| formula | symmetry | system | functional | remark | result | experiment |
|---|---|---|---|---|---|---|
| cubic perovskite caesium cadmium fluoride | Pm-3m, No. 221 | under uniaxial strain of +3.6% in the [001] direction | CHGNet 0.3.0+D3(BJ) (machine-learned potential) | - | energy relative to the unstrained structure 4.635 meV atom⁻¹; uniaxial stress (+ tensile, − compressive) 2.024 GPa | - |
| Zn2NBr | - | sheet | WC | doubtful | EA 3.76 eV | - |
| Mg4Co6O13 | Fmm2 | - | r²SCAN | - | maximum local spin moment 2.870 Bohr magnetons | - |
| cubic strontium zirconium trioxide | - | external pressure of 7.5 GPa | LDA | - | computed direct gap E<sub>g</sub>,dir 3.522 eV | - |
| ThRu2Ge2 | I4/mmm | +1.6% uniaxial strain along [110] | r²SCAN | - | V/N 18.4 Å3/atom | - |
| trigonal MgGeSe<sub>2</sub> | P3m1, No. 156 | - | PET-MAD-S 1.6 (machine-learned potential) | - | E<sub>form</sub> -0.68 eV per atom | - |
| tetragonal Nd<sub>2</sub>NiO<sub>4</sub> | I4/mmm, No. 139 | -1% (110) biaxial strain | GGA-PBEsol | - | N(E) within ~0.2 eV of E<sub>F</sub> 1.843 states/eV per atom; spin polarization around the Fermi energy 91.37 %; maximum local spin moment 2.665 Bohr magnetons; energy relative to the unstrained structure 2.856 meV atom⁻¹; mean biaxial stress (tension positive) -3.342 GPa | unstrained Nd2NiO4 (low-temperature tetragonal (LTT) Ruddlesden-Popper, P42/ncm): ordered moment 3.2 μB (powder, for Nd, 1.5 K, earlier experiment) |
| tetragonal Sr<sub>2</sub>ZrTiO<sub>6</sub> | I4/m, No. 87 | - | rigid-ion Morse (force field) | - | V/N 13.1 Å3/atom | - |